Task: estimate the r2SCAN result for bct Sn (I4/mmm).
Answer: second-order elastic constant C44 19.43 GPa

Q: What does GFN1-xTB (tight binding) give for HfTi4N5 (I4/m)?
A: The second-order elastic constant C44 is 100.8 GPa.

Q: What does PBE give for fluorite-type Al2Cu?
A: The second-order elastic constant C44 is 62.52 GPa, the ν_VRH is 0.262, the longitudinal acoustic velocity (polycrystalline average) is 6.563 km/s, the polycrystalline transverse sound velocity is 3.726 km/s and the θD^el is 487.1 K.
In experiments on Al2Cu (I4/mcm), the Poisson's ratio is 0.34 and the Debye temperature is 402 K (single crystal, from elastic constants, pulse-echo-overlap elastic constants at 4.2 K).

Q: What does PET-OMAD-S (machine-learned potential) give for B5NP2As2 (R3m)?
A: The second-order elastic constant C44 is 105.4 GPa.